DFT results

Ta$_6$AgAl (space group Pm$\bar{3}$), -0.75% biaxial strain in the (001) plane / DFT (LDA) / density of states N(E) averaged over approximately E$_F$ ± 0.2 eV 1.369 states/eV per atom / energy difference ΔE with respect to the unstrained lattice 2.416 meV/atom / average in-plane stress (σ$_{xx}$ + σ$_{yy}$)/2 (tensile > 0) -3.080 GPa
B-Nb$_2$O$_5$ (space group C2/c) / SevenNet-0 (machine-learned potential) / volume 12.7 Å³ per atom; vs measured: volume 11.91 Å³/atom (diffraction)
A15 V$_3$Ga / DFT (PBEsol) / density of states N(E) averaged over approximately E$_F$ ± 0.2 eV 1.915 states/eV per atom / largest local spin magnetic moment μ$_{spin}$ 0.000 μB
ordered In$_{0.4}$Al$_{0.6}$As (space group C2), +1% biaxial strain in the (001) plane / DFT (PBE) / largest Al–ligand distance in the first coordination shell 2.512 Å / strain along the (001) plane normal -0.777 %
YZrS$_2$ (space group R$\bar{3}$m), at 12 GPa / DFT (PBEsol) / density of states N(E) averaged over approximately E$_F$ ± 0.2 eV 0.429 states/eV per atom / average Fermi velocity 7.946 10⁵ m/s
Si$_6$CGe$_5$ (space group P3m1), +0.8% biaxial strain in the (0001) plane / DFT (PBE) / a 3.877 Å / cell length c 18.82 Å / volumetric mass density 3.686 g/cm3 / mean nearest-neighbor separation 2.306 Å / shortest center-to-vertex distance in the Si coordination polyhedron 1.906 Å / largest Si–ligand distance in the first coordination shell 2.425 Å
IrNiSi (space group F-43m) / DFT (r2SCAN) (remark: doubtful: the cell is unstable against strain in DFT) / elastic stiffness constant C$_{11}$ 222.1 GPa / elastic stiffness constant C$_{12}$ 216.6 GPa / elastic stiffness constant C$_{44}$ -33.76 GPa
InGa2Bi3 (space group P3m1), +2.25% biaxial strain in the (10-10) plane / DFT (PBE) / volume 36.6 Å³ per atom